formula	space group	method	remark	result	measured
Dy2ZnS4	No. 62	HSE06	4f levels left out	calculated band gap 3.32 eV	Dy2ZnS4 (orthorhombic): band gap = 3.1 eV
Y6Ag5Sn	Immm	r2SCAN	-	imaginary part of the dielectric constant due to interband transitions at 0.5 eV 84; imaginary part of the dielectric constant due to interband transitions at 0.75 eV 33; imaginary part of the dielectric constant due to interband transitions at 1 eV 20; imaginary part of the dielectric constant due to interband transitions at 1.25 eV 17; imaginary part of the dielectric constant due to interband transitions at 1.5 eV 13; imaginary part of the dielectric constant due to interband transitions at 2 eV 11	-
CsMg2P3O10	No. 60	r2SCAN	-	average volume per atom 14.8 Å³/atom	volume = 14.72 Å³/atom (293 K, diffraction)
CaRhAl11	No. 12	r2SCAN	-	imaginary part of the dielectric constant due to interband transitions at 3 eV 16; imaginary part of the dielectric constant due to interband transitions at 5 eV 4.9	-
Sc4IrCu2Ga	No. 166	r2SCAN	-	calculated band gap with SOC 0.00 eV	-
V2MnRh	P4/mmm	r2SCAN	-	distance between the nearest vanadium and manganese atoms 2.56 Å; distance between the nearest vanadium and rhodium atoms 2.64 Å	-
C16H12N3O4Re	No. 2	r2SCAN+rVV10 shifted to the HSE06 gap	-	refractive index n at 52° from [010] (λ = 589 nm) 1.87; refractive index at 589 nm at 27° to the c axis 1.94; principal refractive index at 589 nm (29° from a) 1.98	-
La2PI2	No. 164	r2SCAN+rVV10	-	PDOS(EF) of lanthanum 5d orbitals per eV per atom of La 0.70; PDOS(EF) of lanthanum 4f orbitals per eV per atom of La 0.085; PDOS(EF) of phosphorus 3p orbitals per eV per atom of P 0.046; PDOS(EF) of iodine 5p orbitals per eV per atom of I 0.047	-
K2AcSbTe4	No. 10	r2SCAN+rVV10	-	convex hull distance ΔE_hull 29 meV/atom; cohesive energy 3.47 eV/atom; ρ 5.10 g/cm^3; formation energy E_f calculated with spin–orbit coupling (SOC) -1.148 eV/atom	-
K3NaTe2	No. 72	r2SCAN+rVV10	-	effective mass of holes in the c direction 2.2 m0; hole mass along the a-axis 2.5 m0	-
NiPdAuZn	F-43m	r2SCAN	-	L* 79; CIE a* -3; CIELAB yellow-blue coordinate b* 0.00; C* 3	-
Sr3NiInO6	No. 15	r2SCAN+U	-	Ni 3d orbital occupancy per atom 8.1; normalized first moment of the occupied Ni 3d projected density of states about the VBM -3.47 eV; In 5s orbital occupancy per atom 0.6; normalized first moment of the occupied In 5s projected density of states about the VBM -5.21 eV; In 5p orbital occupancy per atom 0.7; normalized first moment of the occupied In 5p projected density of states about the VBM -3.18 eV	-